{"formula": "NaCl-type lanthanum monosulfide", "xc": "r2SCAN meta-GGA", "density of states within about 0.4 eV of the Fermi level [states/eV per atom]": 0.500}
{"formula": "BaCsI3", "sg": "Pm-3m, no. 221", "case": "on the lattice of CsPbI3", "xc": "MS2", "calculated band gap [eV]": 4.10}
{"formula": "selenium", "sg": "P3_121, no. 152", "case": "+1% uniaxial strain along [0001]", "xc": "optB88-vdW", "volume [Å³ per atom]": 26.9, "observed": "unstrained Se (P3121): volume 27.26 Å³/atom (diffraction)"}
{"formula": "Mo2SSe3", "sg": "P3m1", "case": "+1.5% biaxial strain in the (0001) plane", "xc": "DFT (PBE)", "calculated band gap [eV]": 0.58}
{"formula": "HfGeTi2O8", "sg": "Pmm2, no. 25", "case": "-1% biaxial strain in the (001) plane", "xc": "r2SCAN+rVV10", "strain normal to the (001) plane [%]": 1.690}
{"formula": "GeSi2N4", "sg": "Pm, no. 6", "case": "-1% uniaxial strain along [001]", "xc": "HSE06@PBE", "calculated band gap [eV]": 5.04}
{"formula": "Ti2TaHfSi4", "sg": "Pmmm, no. 47", "xc": "DFT (PBEsol)", "density of states within about 0.2 eV of the Fermi level [states/eV per atom]": 0.561}
{"formula": "Heusler SnMnNi2", "xc": "DFT (PBE)", "remark": "without LO-TO splitting", "highest zone-center phonon [cm⁻¹]": 208}
{"formula": "rhenium ditelluride", "sg": "Pa-3, no. 205", "xc": "rev-vdW-DF2", "formation energy [eV per atom]": 0.25}
{"formula": "RuIrCl6", "case": "2D form, -1% uniaxial strain along a shortest lattice vector", "xc": "DFT (PBEsol)", "work function [eV]": 5.81}
{"formula": "Co3Ge2", "sg": "P-6m2, no. 187", "case": "+0.75% uniaxial strain along [0001]", "xc": "DFT-LDA", "magnetic moment [μB per atom]": 0.29}
{"formula": "Ta3SbO10", "sg": "Amm2, no. 38", "xc": "PBEsol0", "calculated band gap [eV]": 5.20}